Computed values

Sr2Bi2Te5 (space group P-3m1) | HSE06 | calculated smallest valence-to-conduction band separation at the same k-point: 1.09 eV | calculated SOC-corrected band gap: 0.11 eV
ZnTe | HSEsol | calculated smallest valence-to-conduction band separation at the same k-point: 2.23 eV | theoretical density: 5.73 g/cm³ | ΔE vs. competing phases: -383 meV atom⁻¹; vs experiment: band gap = 2.39 eV (2 K), density = 5.7 g/cm³ (zincblende)
Ca12RuV7O32 (space group P1) | HSE06 | calculated smallest valence-to-conduction band separation at the same k-point: 2.33 eV
Li2TeCl6 (space group P-31m, no. 162) | HSE06 | calculated smallest valence-to-conduction band separation at the same k-point: 3.30 eV
ordered MgGe0.5Si0.5N2 (space group Pmn21, no. 31) | HSE06 | calculated smallest valence-to-conduction band separation at the same k-point: 3.96 eV | calculated SOC-corrected band gap: 3.96 eV
SrGeO3 (space group Pm-3m, no. 221) | HSE06 | calculated smallest valence-to-conduction band separation at the same k-point: 2.73 eV; vs experiment: smallest direct gap = 3.5 eV (cubic perovskite)
ordered CuInTe0.5S1.5 (space group C2, no. 5) | HSE06 | calculated smallest valence-to-conduction band separation at the same k-point: 1.05 eV | calculated SOC-corrected band gap: 0.99 eV
Ba5As2O2 (space group Ima2, no. 46) | HSE06 | calculated smallest valence-to-conduction band separation at the same k-point: 1.82 eV
ordered MgTe0.5S0.5 (space group I-42d, no. 122) | HSE06 | calculated smallest valence-to-conduction band separation at the same k-point: 3.40 eV
Bi2OS2 (space group P4/nmm, no. 129) | HSE06 | calculated smallest valence-to-conduction band separation at the same k-point: 1.30 eV | calculated SOC-corrected band gap: 0.68 eV; vs experiment: optical gap = 0.99 eV (from a Tauc plot that assumes a direct transition, at an unstated temperature, by diffuse reflectance, on a powder)
TiAg2O3 (space group C2/c, no. 15) | HSE06 | calculated smallest valence-to-conduction band separation at the same k-point: 2.74 eV | calculated SOC-corrected band gap: 2.66 eV | theoretical density: 6.33 g/cm³ | ΔE vs. competing phases: 22 meV atom⁻¹
Ti2BaO5 (space group C2, no. 5) | HSE06 | calculated smallest valence-to-conduction band separation at the same k-point: 4.21 eV | calculated SOC-corrected band gap: 3.68 eV; vs experiment: optical gap = 3.4 eV (roughly, at an unstated temperature, from the optical absorption edge, on a single crystal)
SrTiTeO6 (space group P-31c) | HSE06 | calculated smallest valence-to-conduction band separation at the same k-point: 4.51 eV
ordered HgSn0.5Si0.5P2 (space group I-4, no. 82) | HSE06 | calculated smallest valence-to-conduction band separation at the same k-point: 1.25 eV | calculated SOC-corrected band gap: 1.23 eV
SnTi3O8 (space group P2, no. 3) | HSE06 | calculated smallest valence-to-conduction band separation at the same k-point: 4.17 eV
SnGaF5 (space group C2/c, no. 15) | HSE06 | calculated smallest valence-to-conduction band separation at the same k-point: 4.97 eV
Sr2TeF2 (space group P-3m1, no. 164) | HSE06 | calculated smallest valence-to-conduction band separation at the same k-point: 2.63 eV
GaLiS2 (space group Pna21, no. 33) | HSE06 | calculated smallest valence-to-conduction band separation at the same k-point: 4.24 eV | calculated SOC-corrected band gap: 4.22 eV; vs experiment: band gap = 4.15 eV (orthorhombic Pna21, single crystal, optical absorption), band gap = 4.15 eV
ordered Cd0.25Zn0.75Te (space group I-42m, no. 121) | HSE06+D3 | calculated smallest valence-to-conduction band separation at the same k-point: 2.18 eV | calculated SOC-corrected band gap: 1.88 eV | theoretical density: 5.88 g/cm³ | ΔE vs. competing phases: 6 meV atom⁻¹
Bi2Ti4O11 (space group C2/m) | HSE06 | calculated smallest valence-to-conduction band separation at the same k-point: 3.99 eV
CaN6 (space group Fddd, no. 70) | HSE06 | calculated smallest valence-to-conduction band separation at the same k-point: 4.77 eV
Zn5SeS4 (space group I-4) | HSE06 | calculated smallest valence-to-conduction band separation at the same k-point: 3.15 eV
AlCdSbTe (space group Pmm2, no. 25) | r²SCAN+rVV10 | calculated smallest valence-to-conduction band separation at the same k-point: 0.71 eV
AgGa2AsSe2 (space group Cc) | HSE06 | calculated smallest valence-to-conduction band separation at the same k-point: 1.07 eV
NaAsO2NH (space group R-3, no. 148) | HSE06 | calculated smallest valence-to-conduction band separation at the same k-point: 5.48 eV
RbCdAuS2 (space group Pcca) | HSE06 | calculated smallest valence-to-conduction band separation at the same k-point: 3.35 eV | calculated SOC-corrected band gap: 2.92 eV; vs experiment: RbCdAuS2 (orthorhombic): band gap = 2.81 eV
In5KS8 (space group C2/m, no. 12) | HSE06 | calculated smallest valence-to-conduction band separation at the same k-point: 2.41 eV
MgSHI (space group P63mc, no. 186) | HSE06 | calculated smallest valence-to-conduction band separation at the same k-point: 4.40 eV
InCdSbTe (space group Pmm2, no. 25) | HSE06 | calculated smallest valence-to-conduction band separation at the same k-point: 0.62 eV | calculated SOC-corrected band gap: 0.46 eV
ScTlS2 (space group R-3m, no. 166) | HSE06 | calculated smallest valence-to-conduction band separation at the same k-point: 2.61 eV
α-BaZn2As2 (space group Pnma) | HSE06 | calculated smallest valence-to-conduction band separation at the same k-point: 0.73 eV
SnAg2K2Se4 (space group P2/c, no. 13) | HSE06 | calculated smallest valence-to-conduction band separation at the same k-point: 1.81 eV | calculated SOC-corrected band gap: 1.75 eV; vs experiment: SnAg2K2Se4 (monoclinic): band gap = 1.8 eV (single crystal)